Within r2SCAN meta-GGA, SnGe2Si in Pmm2 is found to have a density of states within about 0.4 eV of the Fermi level of 0.035 states/eV per atom and a highest zone-centre vibration of the computed cell of 367.5 cm⁻¹. Al6PtNiRh4 in I4/mmm was studied in DFT (PBEsol), where its density of states within about 0.4 eV of the Fermi level equals 0.415 states/eV per atom. Within r²SCAN+rVV10, NbSe2 in P63/mmc is found to have a density of states within about 0.4 eV of the Fermi level of 0.606 states/eV per atom. Within optB88-vdW, CdZnCa8Ba2 in I4/mmm is found to have a density of states within about 0.4 eV of the Fermi level of 1.120 states/eV per atom, a shear modulus (Hill average) of 9.45 GPa, a Young's modulus (Hill average) of 24.10 GPa, a highest zone-centre vibration of the computed cell of 169.4 cm⁻¹, a Poisson's ratio (Hill average) of 0.276 and a longitudinal speed of sound in a polycrystal of 3.348 km/s. Within r²SCAN+D3(BJ)-ATM, Sc2PN in P4/mmm is found to have a density of states within about 0.4 eV of the Fermi level of 0.072 states/eV per atom. Within MS0, TaN in Pm-3m is found to have a density of states within about 0.4 eV of the Fermi level of 0.641 states/eV per atom. Within DFT-LDA, Ni4YGe in Cmmm is found to have a density of states within about 0.4 eV of the Fermi level of 0.687 states/eV per atom. Within r2SCAN meta-GGA, MnPdPt2O6 in Cmmm (remark: not the ground state) is found to have a density of states within about 0.4 eV of the Fermi level of 0.107 states/eV per atom, a spin polarisation near the Fermi level of 13.15 %, a highest zone-centre vibration of the computed cell of 706.4 cm⁻¹, a largest spin moment on one atom of 4.388 μB and an energy of mixing from MnPt3O6 and MnPd3O6 in the Cmmm structure of -32.18 meV/atom. eta-Mn3N2 (-2.4% uniaxial strain along [001]) was studied in DFT (PBEsol), where its density of states within about 0.4 eV of the Fermi level equals 0.657 states/eV per atom, its highest zone-centre vibration of the computed cell equals 678.1 cm⁻¹ and its largest spin moment on one atom equals 2.373 μB. In experiments on unstrained Mn3N2 (I4/mmm), the ordered moment is 3.4 μB (for Mn, 11 K, neutron powder diffraction). Within DFT (PBEsol), FeSi4 in Fmmm is found to have a density of states within about 0.4 eV of the Fermi level of 0.356 states/eV per atom. In7Pb2 in P-31m was studied in LDA (VWN), where its density of states within about 0.4 eV of the Fermi level equals 0.461 states/eV per atom. Within optB86b-vdW, ZrTa2Si3C6 in P3m1 is found to have a density of states within about 0.4 eV of the Fermi level of 0.318 states/eV per atom. SnAu2MgCa in F222 was studied in r2SCAN meta-GGA, where its density of states within about 0.4 eV of the Fermi level equals 0.482 states/eV per atom and its highest zone-centre vibration of the computed cell equals 255.7 cm⁻¹. Ag3AuLa2 in Pmm2 was studied in r2SCAN meta-GGA, where its density of states within about 0.4 eV of the Fermi level equals 0.707 states/eV per atom. Within LDA+U+SOC, Os2GdSi2 in I4/mmm is found to have a density of states within about 0.4 eV of the Fermi level of 0.572 states/eV per atom, a largest spin moment on one atom of 6.856 μB and a largest orbital moment on one atom, in size of 0.006 μB. Within DFT (PBEsol), Ni2HfSi2 in Fmmm is found to have a density of states within about 0.4 eV of the Fermi level of 0.557 states/eV per atom.